Calculated properties

GaP, (110) thin film, about 8 Å thick, with Sb for the outermost P by SCAN -> ionization energy 4.1 eV
Hf2ZrS6 [No. 148], 2D slab, 1 layer by optB86b-vdW -> ionization energy 6.5 eV
ZnO (10-10) surface, 8.4 Å film by DFT (PBEsol) -> ionization energy 5.9 eV; vs expt.: ionisation energy = 7.82 eV ((10-10) face)
Nb2AsP (010) surface [No. 7], 14.3 Å film by r²SCAN+D3(BJ)-ATM -> ionization energy 4.1 eV
GaAlNP [R3m], (11-20) surface, 6.9 Å film by DFT-LDA -> ionization energy 4.9 eV
BaZnF4 (010) surface [No. 36], 21.8 Å film by B3LYP -> ionization energy 9.0 eV
β-GaSe [P63/mmc], sheet, 1 layer by PBE+D3(BJ) -> ionization energy 5.8 eV; vs expt.: GaSe (phase not stated): ionisation energy = 5.4 eV
PbFCl-type CaHBr, 2D slab, 1 layer by PBEsol+D3(BJ) -> ionization energy 7.0 eV
quartz (SiO2) [No. 154], (0001) surface plane, 9.2 Å film by DFT-LDA -> ionization energy 8.7 eV; vs expt.: SiO2 (amorphous): ionisation energy = 9.4 eV
GaAlSb2 (11-20) surface [No. 160], 8.8 Å film by PBEsol+D3 -> ionization energy 4.6 eV
SiGe [Pnma], (100) surface, 16.3 Å film, hydrogen-capped by DFT (PBE) -> ionization energy 4.3 eV
Sc5GaN6 (100) surface [No. 12], 20.3 Å film by DFT (PBE) -> ionization energy 3.5 eV
Al5P2As3 [I-4m2], (100) surface, 5.9 Å film by r2SCAN meta-GGA -> ionization energy 5.6 eV
PbSnSSe (11-20) surface [No. 160], 4.2 Å film by HSE06@PBE -> ionization energy 5.1 eV
MgCd2Te3 (010) surface [No. 44], 13.7 Å film by r²SCAN+rVV10 -> ionization energy 5.8 eV
CaC2-type BaO2 (001) surface, 13.8 Å film by HSE06@PBE -> ionization energy 5.7 eV